{"formula": "NiFeP6", "sg": "C2/m, No. 12", "case": "(1 0 0) surface, outermost layer P, subsurface 2 P", "xc": "DFT-r2SCAN", "surface energy σ [J/m2]": 1.4}
{"formula": "MoMg3N4", "sg": "Pmn21, No. 31", "case": "Mg_i center", "xc": "r2SCAN with HSE06 band edges", "remark": "further charges may be stable", "emission FWHM at room temperature for hole capture in charge state +1 [eV]": 0.53}
{"formula": "K2SnCl6", "sg": "P21/c", "case": "(011) surface, ending in KCl over 4 Cl, from the bulk band edges", "xc": "r2SCAN+rVV10", "ionization potential [eV]": 7.5}
{"formula": "Pd5Ni", "sg": "P4/mmm, No. 123", "case": "(1 0 0) surface, outermost layer half a plane of NiPd2, subsurface 3 Pd", "xc": "DFT-r2SCAN", "sphere-integrated magnetisation of the outermost palladium atoms [μ_B]": 0.33, "sphere-integrated magnetisation of the outermost nickel atoms [μ_B]": 1.16}
{"formula": "Mg3CdTe4", "sg": "P-43m", "xc": "r2SCAN+rVV10", "V/N [Å^3/atom]": 34}
{"formula": "cubic cadmium sulphide", "sg": "F-43m, No. 216", "case": "Ta_i center", "xc": "DFT-HSE06", "remark": "further charges may be stable", "(+5/+4) defect level above the top of the valence band [eV]": 0.46, "(+5/+4) defect level below the bottom of the conduction band [eV]": 1.64, "(+4/+3) defect level above the top of the valence band [eV]": 1.07, "(+4/+3) defect level below the bottom of the conduction band [eV]": 1.03, "(+3/+2) defect level above the top of the valence band [eV]": 1.37, "(+3/+2) defect level below the bottom of the conduction band [eV]": 0.74}
{"formula": "Ba4AsO", "sg": "Cm, No. 8", "xc": "r2SCAN+rVV10", "E_f [eV atom⁻¹]": -1.4}
{"formula": "Ba2ZnGe2OS6", "sg": "P-421m", "case": "(110) surface, ending in half a plane of Zn over 2 S, from the bulk band edges", "xc": "DFT-r2SCAN", "E_vac − E_CBM [eV]": 3.3}
{"formula": "Cu3VTe2Se2", "sg": "Cmm2", "case": "(021) surface, ending in 3 Cu over Se", "xc": "DFT-r2SCAN", "work function [eV]": 5.6}
{"formula": "YScSe3", "sg": "C2/m", "case": "Co on Sc's site, site 2a at 0 0 0", "xc": "r2SCAN+rVV10 with HSE06 band edges", "free-to-bound emission linewidth at room temperature (electron capture in charge state 0) [eV]": 0.35}
{"formula": "RbCdZrF7", "sg": "Cmcm", "case": "(010) surface, ending in half a plane of Rb over F", "xc": "DFT-r2SCAN", "surface energy σ [J/m2]": 0.3}
{"formula": "Ir3ScB2", "sg": "P6/mmm, No. 191", "case": "(11-21) surface, outermost layer half a plane of Ir, subsurface ScIr2B2", "xc": "DFT-r2SCAN", "mean of the two principal surface stresses (tension positive) [N/m]": 5.5}
{"formula": "AlK3P2", "sg": "P-1, No. 2", "case": "Al_i center, in the growth that favours it most", "xc": "r2SCAN+rVV10 with HSE06 band edges", "formation energy with the Fermi level at midgap [eV]": 1.75}
{"formula": "aluminium vanadate", "sg": "C2/m, No. 12", "case": "H_i center", "xc": "DD-RSH-CAM", "(+1/0) defect level above the top of the valence band [eV]": 2.33, "(+1/0) defect level below the bottom of the conduction band [eV]": 2.74}
{"formula": "wurtzite AlSb", "sg": "P63mc", "case": "Al on Sb's site, in the growth that favours it most", "xc": "r2SCAN+rVV10 with HSE06 band edges", "remark": "further charges may be stable", "defect formation energy ΔHD,q (q = -1, EF = EV) [eV]": 2.82, "defect formation energy ΔHD,q (q = -2, EF = EV) [eV]": 3.67}
{"formula": "C9H4FeN2O4", "sg": "P21/c, No. 14", "xc": "r2SCAN+rVV10", "layer thickness between outermost atomic planes [angstrom]": 6.37, "d_interlayer (bulk) [angstrom]": 7.40, "shortest interlayer contact distance d_min [angstrom]": 1.76}
{"formula": "Ca2NI", "sg": "P63/mmc, No. 194", "case": "(10-10) surface, outermost layer I (out of Ca2I), subsurface 2 Ca (out of Ca2I) and 2 N", "xc": "DFT-r2SCAN", "I surface-atom displacement along the outward normal, referenced to the slab center [angstrom]": 1.03}
{"formula": "gallium arsenide", "case": "Te_As-Be_Ga complex", "xc": "DFT-HSE06", "remark": "shallow levels aren't counted", "sole stable charge state q [e]": 0}
{"formula": "Sr7GeN6", "sg": "Pbcn, No. 60", "case": "C_N center, site 8d at 0.04 0.4 0.36, in equilibrium with the phases into which the crystal would decompose", "xc": "r2SCAN with HSE06 band edges", "defect formation energy ΔHD,q (q = +1, EF = EV) [eV]": 3.06, "defect formation energy ΔHD,q (q = 0, EF = EV) [eV]": 3.83, "defect formation energy ΔHD,q (q = -1, EF = EV) [eV]": 5.32}
{"formula": "ferroelectric orthorhombic hafnia", "case": "O_i-Zr_Hf complex", "xc": "DFT-r2SCAN", "remark": "the host may rearrange around Zr_Hf–O_i(+2); the host may rearrange around O_i(+2)", "binding energy of the complex for Zr_Hf[0] + O_i[+2] → (Zr_Hf–O_i)[+2] (energy released on pairing) [eV]": -0.02}
{"formula": "magnesium chromate", "sg": "Cmcm, No. 63", "case": "(1 1 0) surface, outermost layer O, subsurface Cr and 2 O", "xc": "DFT-r2SCAN", "height of occupied surface states above the valence-band maximum (VBM) [eV]": 1.06, "mean of the two principal surface stresses (tension positive) [N/m]": 0.2}
{"formula": "Cs2PSe5", "sg": "P-1, No. 2", "case": "(0 0 1) surface, outermost layer Se, subsurface Cs, from the bulk band edges", "xc": "r2SCAN+rVV10", "E_vac − E_CBM [eV]": 2.6}
{"formula": "Zn3SrBa", "sg": "Cmcm, No. 63", "case": "(0121) surface, outermost layer Ba, subsurface Zn (out of Sr2Zn6), Ba, Sr2Zn5 (out of Sr2Zn6) and Ba", "xc": "r2SCAN+rVV10", "surface energy σ [J/m2]": 0.7}
{"formula": "C6H3Cl2OTl", "sg": "P21/c, No. 14", "case": "F_O center, in equilibrium with the phases into which the crystal would decompose", "xc": "r2SCAN+rVV10 with HSE06 band edges", "defect formation energy ΔHD,q (q = +1, EF = EV) [eV]": -0.16, "defect formation energy ΔHD,q (q = 0, EF = EV) [eV]": 1.90, "defect formation energy ΔHD,q (q = -1, EF = EV) [eV]": 3.45}
{"formula": "molybdenum(VI) oxide", "sg": "Pna21, No. 33", "case": "O_i center, in the growth that favours it most", "xc": "r2SCAN with HSE06 band edges", "remark": "further charges may be stable", "formation energy with the Fermi level at midgap [eV]": 2.70}
{"formula": "rocksalt sodium bromide", "sg": "Fm-3m, No. 225", "case": "(1 1 0) surface, outermost layer half a plane of NaBr, subsurface NaBr, from the bulk band edges", "measured": "NaBr (Fm-3m): electron affinity = 0.4 eV (experimental parameter quoted from the review by Poole et al.)", "xc": "DFT-HSE06", "E_vac − E_CBM [eV]": 1.6}
{"formula": "La3SbO3", "sg": "C2/m, No. 12", "case": "Te_Sb center, in the growth that favours it most", "xc": "r2SCAN with HSE06 band edges", "defect formation energy ΔHD,q (q = +1, EF = EV) [eV]": -0.10, "defect formation energy ΔHD,q (q = 0, EF = EV) [eV]": 0.53, "defect formation energy ΔHD,q (q = -1, EF = EV) [eV]": 1.41}
{"formula": "PbFCl-type yttrium fluorosulfide", "case": "V_Y center", "xc": "r2SCAN with HSE06 band edges", "remark": "further charges may be stable", "free-to-bound emission linewidth at room temperature (electron capture in charge state -2) [eV]": 0.45}
{"formula": "Sr3Ge2B6O16", "sg": "P-1, No. 2", "case": "Be_B center, site 2i at 0.27 0.74 0.3", "xc": "r2SCAN with HSE06 band edges", "remark": "further charges may be stable", "ZPL position for electron capture by a center of charge 0 [eV]": 4.71, "dFC (electron capture, initial charge state 0) [eV]": 1.40, "average phonon energy for electron capture in charge state 0 [meV]": 96, "Huang–Rhys factor (lower bound) for electron capture in the 0 charge state": 14.6, "configuration-coordinate crossing-point barrier for electron capture by the 0 charge state [eV]": 1.95, "photoluminescence peak energy for radiative recombination of a conduction-band electron with the defect in charge state 0 [eV]": 3.31}
{"formula": "W2O3(PO4)2", "sg": "Pnma", "case": "Ta on W's site, site 4c at 0.2 0.25 0.6", "xc": "r2SCAN with HSE06 band edges", "number of unpaired electrons in the +2 charge state": 1, "number of unpaired electrons in the +1 charge state": 0.00, "number of unpaired electrons in the 0 charge state": 1, "number of unpaired electrons in the -1 charge state": 0.00}
{"formula": "TiGa4O8", "sg": "C2/m, No. 12", "case": "Si_Ga center, site 4i at 0.46 0 0.29", "xc": "r2SCAN with HSE06 band edges", "remark": "further charges may be stable", "zero-phonon energy for hole capture at a centre of charge 0 [eV]": 3.49, "E_rel (h⁺ capture at q = 0) [eV]": 0.89, "⟨ħω⟩ (h⁺ capture, initial q = 0) [meV]": 76, "Huang–Rhys factor (lower bound) for hole capture in the 0 charge state": 11.6, "classical activation energy for non-radiative capture of a hole by the defect with charge 0 [eV]": 1.90, "emission maximum assuming radiative hole capture by a center of charge 0 [eV]": 2.60}
{"formula": "SrGa2O4", "sg": "P21", "case": "Si on Ga's site, site 2a at 0.22 0.67 0.72, in the growth that favours it most", "xc": "r2SCAN with HSE06 band edges", "formation energy with the Fermi level at midgap [eV]": -0.66}